Computed values

- B2 YIr: r2SCAN volume per atom 19.9 Å^3/atom [expt.: volume = 19.65 Å³/atom (diffraction)]
- Rh3InSnSe2 (space group R-3m): r2SCAN ΔH_f -0.52 eV per atom